Formula	Space group	System	Theory	Remark	Result	expt.
trigonal intermetallic PtPd2	#164	under biaxial strain of +3% in the (0001) plane	EAM (force field)	without LO-TO splitting	highest optical phonon frequency at Γ 195 1/cm	-
RbSrCaO6I	R3	-	PBEsol+D3(BJ)	-	relative permittivity ε_r (electronic contribution, averaged over directions) 3.222; n_∞ (orientational average) 1.795; refractive index difference n_e − n_o 0.029	-
TiCu2Al	Fm-3m	-	HSE06	without LO-TO splitting	highest optical phonon frequency at Γ 290 1/cm	-
monoclinic vanadium sulfide (VS)	#8	constrained to the NbS lattice	PBEsol	doubtful	magnetization M 0.00 μ_B/atom	-
monoclinic intermetallic IrAgCu3	#8	-	vdW-DF-cx	-	electronic density of states near the Fermi level (within about 0.4 eV) 0.546 states/eV per atom	-
monoclinic Zn2Mg2Se3Te	#6	-	PBEsol	-	electron effective mass 0.13 m₀	-
Li5PSe	P4/mmm	-	PBEsol+D3(BJ)	-	relative permittivity ε_r (electronic contribution, averaged over directions) 6.117; n_∞ (orientational average) 2.473; refractive index difference n_e − n_o 0.003	-
hexagonal Hf2CAs	#194	-	PBEsol	-	compression modulus 181 GPa	-
orthorhombic scandium aluminum oxide (ScAlO3)	#31	-	SevenNet-0 (machine-learned potential)	-	mean atomic volume 16.7 Å³ per atom	ScAlO3 (Pnma): volume 9.30 Å³/atom (diffraction)
hexagonal ZnMo4C2P	#187	constrained to the Nb4ZnC2P lattice	HSE06	-	electronic density of states near the Fermi level (within about 0.2 eV) 0.384 states/eV per atom	-
ScAgSe2	P-3m1	at 2 GPa	PBEsol	-	volume change -2.462 %	-
tetragonal magnesium zinc nitride (Mg2ZnN2)	#139	-1% uniaxial deformation along [100]	HSE06	-	calculated direct band gap 1.302 eV	-
KNa2TlBrCl3	Pm	-	PBEsol	without LO-TO splitting	highest optical phonon frequency at Γ 171 1/cm	-
rhombohedral CdGe2As2	#166	-	r²SCAN+rVV10+SOC	-	electronic density of states near the Fermi level (within about 0.2 eV) 0.234 states/eV per atom	-
Nb3Rh	P4/mmm	-	r2SCAN	-	mean atomic volume 16.8 Å³ per atom	Nb3Rh (Pm-3n): volume 16.73 Å³/atom (diffraction)
trigonal zinc silicide (Zn2Si)	#164	constrained to the Zn2Ga lattice	PBEsol	-	electronic density of states near the Fermi level (within about 0.2 eV) 0.321 states/eV per atom; Fermi-surface average of v_F 11.81 10⁵ m/s; direction-averaged ω_p 10.55 eV; bare in-plane plasma frequency ω_p,ab 11.05 eV; c-axis Drude plasma frequency 9.458 eV; direction-averaged ρλ 6.476 10⁻¹⁶ Ω m²	-
monoclinic ScYSe2O6F2	#6	-	SevenNet-0 (machine-learned potential)	-	enthalpy of formation -2.36 eV atom⁻¹	-
orthorhombic AlBP2	#31	+0.75% uniaxial deformation along [100]	PBEsol	without LO-TO splitting	highest optical phonon frequency at Γ 683 1/cm	-
tetragonal gold arsenide (AuAs)	#139	constrained to the AuSb lattice	r2SCAN	-	ρλ perpendicular to the c-axis 8.280 10⁻¹⁶ Ω m²; product of resistivity and electron mean free path along the c direction 107.3 10⁻¹⁶ Ω m²	-
BaMg2Cu2	I4/mmm	-0.75% uniaxial strain along [001]	SG4	-	calculated band gap 0.00 eV	-
gamma-Si3N4	Fd-3m	+1% biaxial strain in the (111) plane	HSE06	-	lowest optical-branch frequency at the BZ center (negative for an imaginary mode) 316.4 1/cm	-
rhombohedral yttrium rhodium hydride (YRhH6)	#166	-	r2SCAN	-	mean atomic volume 8.2 Å³ per atom	-
monoclinic Ga3Cd3As3SeS2	#8	-	PBE0	-	calculated direct band gap 1.934 eV	-
rhombohedral In5As4Sb	#160	under 1 GPa pressure	GFN1-xTB (tight binding)	without LO-TO splitting	highest optical phonon frequency at Γ 240 1/cm	-